Calculated properties

Compound, Space group, Case, Functional, V/N [Å³ per atom], experiment
NaCl (common salt), -, +0.8% biaxial strain in the (110) plane, LDA, 20.7, "unstrained NaCl (Fm-3m): volume = 22.42 Å³/atom (295 K, diffraction)"
Al4P3As, "R3m, No. 160", -, PET-OMat-S (machine-learned potential), 21.5, -
Zr4LiZn3, P4/mmm, -, r²SCAN+SOC, 18.5, -
NiZn2Al6, P-62m, -, MACE-MPA-0 (machine-learned potential), 15.3, -
CuBiW2O8, "P1, No. 1", -, GGA-PBEsol, 13.3, volume = 13.12 Å³/atom (diffraction)
CsRb2InCl4, P2/m, -, r²SCAN, 37.0, -
cubic CsYbCl3, -, -, HSE, 33.1, -
ZnB2O4 (zinc metaborate), "C2/c, No. 15", -, vdW-DF2, 8.8, -
InGaAl4N3P3, Cm, +3% uniaxial strain along [100], GGA-PBEsol, 15.9, -
YScS3, C2/m, -, r²SCAN+rVV10, 23.3, -
ZnGa2O4 (zinc gallium oxide), "Imma, No. 74", -, r²SCAN, 10.3, -
CuGaAl2, "Cmcm, No. 63", -, HSE, 15.9, -
Xe (xenon), "P63/mmc, No. 194", at 3 GPa, SCAN+rVV10, 43.5, -
Nb2PtAu, "P4/mmm, No. 123", -, HSE, 16.6, -
GdTaO4 (gadolinium orthotantalate), "P2/c, No. 13", -2% biaxial strain in the (001) plane, r²SCAN0, 12.2, unstrained GdTaO4 (P2/c): volume = 12.61 Å³/atom (diffraction)
Hf3TiGa4Sb4, "I4mm, No. 107", -, GGA-PBEsol, 20.2, -
Y2RuAl, "P4/mmm, No. 123", -, LDA, 20.3, -
RbHgBiBrCl5, "P1, No. 1", -, r²SCAN, 35.1, -
AuAlS2, "P2/c, No. 13", +1.5% uniaxial strain along [001], r²SCAN+rVV10, 18.7, -
RbCdAlBr6, "P312, No. 149", -, r²SCAN-L, 34.2, -
HfAu4, I4/m, +1% uniaxial strain along [001], HSE, 17.8, -
Mg5ZnO6, "P-6m2, No. 187", at 2 GPa, PET-OMat-S (machine-learned potential), 11.3, -
CuInAl3GaSe8, "R3m, No. 160", -, LDA, 21.2, -
SC16 gallium monoarsenide, "Pa-3, No. 205", -, GFN1-xTB (tight binding), 22.1, GaAs (F-43m): volume = 22.59 Å³/atom (diffraction)
Cu3NbSe3Te, "R3m, No. 160", -, PET-OMAD-S+D3(BJ) (machine-learned potential), 21.1, -
ZnTe, F-43m, at 4 GPa, r²SCAN, 26.7, ZnTe (F-43m) at ambient pressure: volume = 28.08 Å³/atom (diffraction)
Ba2LaNbO6, "R-3, No. 148", -, r²SCAN, 16.2, "Ba2LaNbO6 (C2/m): volume = 15.61 Å³/atom (300 K, diffraction)"
SnSi5, "I-4m2, No. 119", -1.5% uniaxial strain along [001], WC, 22.3, -
PtAu5, "Cmmm, No. 65", -, rMS-RPBEl, 16.7, -
Ca3ZnO4, I4/mmm, -, GGA-PBEsol, 12.6, -
CoAuBi3, "P21/m, No. 11", +1% biaxial strain in the (001) plane, PET-OMat-S (machine-learned potential), 25.6, -
cubic Laves phase YIr2, -, -, r²SCAN, 17.9, volume = 17.75 Å³/atom (diffraction)